How well do first-principles methods describe ThSi (Pnma)?

### Volume
| source | value | notes |
|---|---|---|
| B3LYP | 25.46 Å³/atom | calculated |
| DFT (PBEsol) | 23.52 Å³/atom | calculated |
| HSEsol | 23.78 Å³/atom | calculated |
| DFT (r2SCAN) | 24.39 Å³/atom | calculated |
| PET-OMat (a learned potential that was trained on PBE), at its own relaxed structure and not DFT's | 24.32 Å³/atom | calculated |
| SCAN | 24.09 Å³/atom | calculated |
| DFT (LDA) | 23.13 Å³/atom | calculated |
| r2SCAN-L | 24.44 Å³/atom | calculated |
| hybrid DFT (HSE06) | 24.15 Å³/atom | calculated |
| MACE-MPA-0 (machine-learned potential) | 23.87 Å³/atom | calculated |
| PBE0 | 24.2 Å³/atom | calculated |
| revTPSS | 23.74 Å³/atom | calculated |
| DFT (PBE) | 24.28 Å³/atom | calculated |
| the RPA on the volume (on r2SCAN's orbitals) | 24.19 Å³/atom | calculated |
| lab | 24.08 Å³/atom | diffraction |

### Formation energy
| source | value | notes |
|---|---|---|
| optB86b-vdW | -0.696 eV/atom | calculated |
| r2SCAN+D4 | -0.73 eV/atom | calculated |
| DFT (PBE) | -0.695 eV/atom | calculated |
| DFT (LDA) | -0.689 eV/atom | calculated |
| hybrid DFT (HSE06) | -0.831 eV/atom | calculated |
| vdW-DF2 | -0.509 eV/atom | calculated |
| OFR2 | -0.682 eV/atom | calculated |
| DFT (PBEsol) | -0.727 eV/atom | calculated |
| vdW-DF-cx | -0.719 eV/atom | calculated |
| PBE0 | -0.839 eV/atom | calculated |
| DFT (r2SCAN) | -0.718 eV/atom | calculated |
| r2SCAN+rVV10 | -0.726 eV/atom | calculated |
| HSE06, corrected for spin-orbit coupling | -0.831 eV/atom | calculated |
| HSEsol | -0.827 eV/atom | calculated |
| lab | -30.6 kcal/mol, or -0.663 eV/atom | formation enthalpy, 298 K |
| lab | -126 kJ/mol, or -0.653 eV/atom | formation enthalpy, 298 K |

### Density
| source | value | notes |
|---|---|---|
| DFT (PBEsol) | 9.18 g/cm³ | calculated |
| derived from the RPA on the volume (on r2SCAN's orbitals) | 8.93 g/cm³ | calculated |
| r2SCAN+rVV10 | 8.94 g/cm³ | calculated |
| DFT (PBE) | 8.89 g/cm³ | calculated |
| DFT (r2SCAN) | 8.86 g/cm³ | calculated |
| lab | 9.03 g/cm³ | orthorhombic, theoretical density |
| lab | 8.962 g/cm³ | X-ray |
| lab | 8.92 g/cm³ | orthorhombic, theoretical (X-ray) density |
| lab | 9.08 g/cm³ | FeB type, x-ray |